Calculated properties

[PBE] CdI2-type palladium ditelluride, (0001) biaxial strain, ε∥ = +1.6%, ε⊥ = 0: calculated VBM–CBM gap = 0.00 eV [experimental value: unstrained PdTe2 (P-3m1): band gap = 0 eV (a metal, no gap)]
[LDA] manganese telluride [P63/mmc], under 2 GPa: net magnetic moment μ = 0.00 μB/atom
[PBE+D3(BJ)] C5Si4Sn [R3m], ε_biax = -0.75% in the (10-10) plane: calculated VBM–CBM gap = 0.64 eV
[LDA] corundum-type indium sulfide: volume per atom = 21.5 Å^3/atom [experimental value: volume = 21.83 Å³/atom (diffraction)]
[PBEsol] Pb2Pd [I4/mcm], under 1.5 GPa: volume per atom = 22.5 Å^3/atom [experimental value: Pb2Pd (I4/mcm) at ambient pressure: volume = 22.95 Å³/atom (diffraction)]
[PBE] B20 MnSi [P213], +1% biaxial strain in the (001) plane: net magnetic moment μ = 0.49 μB/atom [experimental value: unstrained MnSi (B20, P213): saturation moment per atom = 0.2 μB (spontaneous moment per Mn; helimagnetic in zero field)]
[PBE] AlAu6Ga3Ni6 [P-6m2]: net magnetic moment μ = 0.00 μB/atom
[PBEsol] lanthanum copper oxysulfide [P4/nmm], (001) biaxial strain, ε∥ = +2%, ε⊥ = 0: E_strain = 8.859 meV per atom, average of the two in-plane principal stresses (tension taken as positive) = 4.375 GPa
[PBEsol] hexagonal Mn5Si3 [P63/mcm]: net magnetic moment μ = 1.39 μB/atom
[PBE] MnSn4Ti [P6222]: lattice parameter a = 5.638 angstrom, length of lattice vector c = 14.13 angstrom [experimental value: a = 5.554, c = 14.033 Å]
[PBEsol] HfN2Ti [C2], ε_biax = -2.4% in the (001) plane: average DOS within approximately ±0.4 eV of the Fermi level = 0.371 states/eV per atom, E_strain = 19.39 meV per atom, average of the two in-plane principal stresses (tension taken as positive) = -12.82 GPa
[MACE-MPA-0 (machine-learned potential)] CoMo2 [Fmmm]: formation enthalpy = 0.08 eV/atom
[rVV10] HgSeSnTe [Pm], ε_biax = -0.8% in the (100) plane (remark: doubtful: the k-mesh, or the interpolation on it, may be too coarse): average DOS within approximately ±0.2 eV of the Fermi level = 0.428 states/eV per atom
[PBEsol] C3W2Zr2 [R3m]: formation enthalpy = -0.51 eV/atom
[PBE] Sc3AlO6 [Cm]: electron band mass = 1.50 m₀
[rSCAN] CdPbSSe [Cm]: electron band mass = 0.55 m₀